## CaF2-type NiSi₂
PBEsol results
formation energy: -0.42 eV/atom
experimental value: formation enthalpy -20.7 kcal/mol (CaF2 type)

## 19H-SiC [P3m1], +1.2% biaxial strain in the (0001) plane
PBE results
lattice constant a: 3.132 Å
lattice constant c: 47.99 Å
density: 3.104 g/cm³
mean distance to the nearest neighbour: 1.903 Å
shortest distance from Si to its first shell of neighbours: 1.900 Å
longest distance from Si to its first shell of neighbours: 1.914 Å
experimental value: unstrained SiC (hexagonal, P63mc): density 3.16 g/cm³; unstrained SiC (α, 19-layer, P3m1): a = 3.073, c = 47.75 Å

## monoclinic Ag₂CO₃
PBE+D3 results
remark: doubtful
hole mass (harmonic mean over directions): 1.143 m_e

## MgSnS₂ [P4/nmm]
PBE0@PBE results
calculated smallest direct gap: 2.312 eV

## 1T-CrS₂
LDA results
remark: doubtful: the cells may be in different spin or electronic states, so their differences needn't come from the stated change
volume: 15.7 Å³/atom

## AgLiZnS₂ [I4̄m2]
RPBE results
calculated smallest direct gap: 1.031 eV

## Sc₂Si₂O₇ [P2₁/m], cell parameters taken from Y₂Si₂O₇
r2SCAN results
remark: without LO-TO splitting
highest zone-center phonon: 991 cm-1

## BiSbTe₂ [P3m1], +2.4% axial strain along [11̄00] at fixed cross-section
PBE+D3(BJ) results
mean distance to the nearest neighbour: 3.060 Å
shortest distance from Bi to its first shell of neighbours: 3.001 Å
longest distance from Bi to its first shell of neighbours: 3.286 Å

## SnReTe₄ [P2/m]
PBEsol results
volume: 27.2 Å³/atom

## 1T-HfSe₂ [P3̄m1], pressurized to 1 GPa
LDA results
volume: 22.8 Å³/atom

## tetragonal BaTiO₃ [P4mm], +1% [100] uniaxial strain
rigid-ion Morse (force field) results
remark: doubtful
lowest optical phonon at the zone centre (negative if imaginary): 190.5 cm⁻¹

## MgVGeO₅ [P1̄]
r2SCAN results
magnetic moment: 0.12 μB/atom

## InGaN2 [P-6m2]
r2SCAN results
lattice constant a: 3.573 Å
lattice constant c: 4.769 Å
density: 6.696 g/cm³
mean distance to the nearest neighbour: 2.063 Å
shortest distance from Ga to another atom: 2.063 Å

## HfTiN2Cl2 [Pmm2]
PBE+D3(BJ) results
remark: doubtful
electron effective mass: 0.48 m_e

## NiWO₄ [P2/c], +1.5% [001] uniaxial strain
HSEsol results
largest spin moment on one atom: 1.704 μB
experimental value: NiWO4 (P2/c): ordered moment 2.25 μB (for Ni, by neutron diffraction, on a single crystal)

## Cs₂AuSbCl₆ [P4/mmm]
r2SCAN+SOC results
remark: doubtful: it includes the strain energy of another functional's geometry
formation energy: -1.34 eV/atom

## CdBeZn2Se2Te2 [Cmm2]
PBE results
hole mass (harmonic mean over directions): 0.258 m_e

## Hf₃Zr₄Sn [Pmm2], +1.5% [001] uniaxial strain
MACE-MPA-0 (machine-learned potential) results
energy relative to the unstrained cell: 1.310 meV/atom
uniaxial stress, positive in tension: 1.227 GPa

## HfSnO₄ [P3̄m1]
optB88-vdW results
remark: doubtful
hole mass (harmonic mean over directions): 3.199 m_e

## VSn₂S₆, two-dimensional crystal, in-plane εxx = εyy = +2%
PBEsol results
spin polarisation near the Fermi level: 89.17 %
largest spin moment on one atom: 0.920 μB
energy relative to the unstrained cell: 6.793 meV/atom
mean in-plane stress, positive in tension: 1.583 N/m

## LaScB₆C₆ [R3m]
PBEsol results
density: 4.027 g/cm³
mean distance to the nearest neighbour: 1.650 Å
lattice constant a: 6.004 Å
lattice constant c: 12.71 Å
mean distance from the Sc site to its 6 nearest neighbours: 2.492 Å

## delta-Ni₂Si, +3% [100] uniaxial strain
PBEsol results
density of states within about 0.4 eV of the Fermi level: 0.395 states/eV per atom
energy relative to the unstrained cell: 3.987 meV/atom
uniaxial stress, positive in tension: 3.368 GPa

## GaAlO₃ [R3c], -1% (0001) biaxial strain
LDA results
calculated band gap: 4.32 eV
experimental value: GaAlO3 (alloy, R-3c): band gap 6.45 eV (film, XPS energy-loss onset)

## LaYAl₂O₆ [I4̄2m], -1.2% [110] uniaxial strain
LDA results
calculated band gap: 3.44 eV